First-principles data

formula & symmetry & system & method & remark & result & experimental value \\
\hline
SrFe12O19 & P63/mmc & - & r2SCAN+D3 & D3 may have made this false & spin moment of iron 3.82 μB; spin moment of oxygen 0.42 μB & - \\
jamesonite Pb$_4$FeSb$_6$S$_{14}$ & - & - & HSE06+D3 & D3 may have made this false & spin moment of iron 3.45 μB & - \\
L12 FePt$_3$ & - & - & r2SCANh & - & spin moment of iron 3.76 μB; spin moment of platinum 0.56 μB & ordered moment 3.3 μB (for Fe, neutron diffraction) \\
pyrite FeS2 & Pa-3 & - & OFR2 & - & spin moment of iron 0.00 μB & - \\
cubanite (CuFe$_2$S$_3$) & - & - & PBE+U & - & spin moment of iron 3.36 μB & ordered moment 3.2 μB (orthorhombic cubanite, single crystal, for Fe, neutron diffraction) \\
full-Heusler Fe$_2$MnSi & - & - & optB88-vdW & - & spin moment of iron 0.56 μB; spin moment of manganese 2.47 μB & ordered moment 2.3 μB (L2_1 full Heusler, for Mn, neutron diffraction) \\
fct iron platinum & - & - & r2SCAN+D4 & - & spin moment of iron 3.28 μB; spin moment of platinum 0.40 μB & ordered moment 2.8 μB (for Fe, by neutron diffraction, on a bulk sample) \\
ferrous bromide & P$\bar{3}$m1 & - & HSE06 & - & spin moment of iron 3.64 μB & ordered moment 4.2 μB (for Fe, 4.2 K) \\
Fe2Ge3 & P-4c2 & - & MS2 & - & spin moment of iron 1.11 μB & - \\
ferric selenite & P6$_3$/m & - & optB86b-vdW & - & spin moment of iron 3.63 μB & - \\
rutile FeF2 & P42/mnm & - & AM05 & - & spin moment of iron 3.35 μB & ordered moment 4 μB (for Fe, 23 K) \\
ErFeO$_3$ orthoferrite & - & - & RPBE & 4f moments left out & spin moment of iron 3.60 μB & ordered moment 4.6 μB (for Fe, 43 K) \\
spinel ZFO & Fd$\bar{3}$m & geometry: r2SCAN+U & r2SCAN with its own U and V & - & spin moment of iron 4.06 μB & ordered moment 3 μB (single crystal, for Fe, 6 K, single-crystal neutron diffraction) \\
L12 FePd$_3$ & - & - & LDA & - & spin moment of iron 3.17 μB; spin moment of palladium 0.35 μB & ordered moment 2.73 μB (ordered AuCu3 type, for Fe), ordered moment 0.51 μB (Cu3Au type, for Pd, ordered state) \\
calcite-type ferric borate & - & - & BLYP & - & spin moment of iron 3.72 μB & ordered moment 4.7 μB (for Fe, 77 K) \\
ferberite (iron(II) tungstate) & P2/c & - & AM05 & - & spin moment of iron 3.25 μB & ordered moment 4.75 μB (for Fe, at 30 K, by neutron diffraction, on a powder) \\
inverse spinel iron orthotitanate & Imma & - & revPBE+D3 & D3 may have made this false & spin moment of iron 3.19 μB & Fe2TiO4 (phase not stated): ordered moment 4.2 μB (for Fe, 4.2 K) \\
L12 FeNi$_3$ & Pm$\bar{3}$m & - & HSE06+D3 & - & spin moment of iron 3.52 μB; spin moment of nickel 0.99 μB & ordered moment 2.97 μB (for Fe, neutron diffraction), ordered moment 0.62 μB (Cu3Au type, for Ni, ordered, neutron diffraction) \\
kagome Fe3Sn2 & R-3m & - & BLYP & - & spin moment of iron 2.19 μB & ordered moment 2.02 μB (rhombohedral, for Fe, 4.2 K) \\
triiron aluminide & Fm$\bar{3}$m & - & vdW-DF-cx & - & spin moment of iron 2.38 μB & ordered moment 2.14 μB (ordered bcc, for Fe, Fe site with eight Fe neighbours) \\
rhombohedral BFO & R3c & - & revTPSS & - & spin moment of iron 3.57 μB & ordered moment 3.7 μB (perovskite, for Fe, neutron diffraction) \\
B20 iron germanide & P2$_1$3 & - & rVV10 & - & spin moment of iron 1.15 μB & ordered moment 1 μB (cubic B20, for Fe, quoted from earlier work) \\
spinel cadmium ferrite & - & - & AM05 & - & spin moment of iron 3.50 μB & - \\
FeV$_2$O$_4$ & Fd$\bar{3}$m & - & BLYP & - & spin moment of iron 3.14 μB; spin moment of vanadium 1.52 μB & ordered moment 0.85 μB (spinel, for V) \\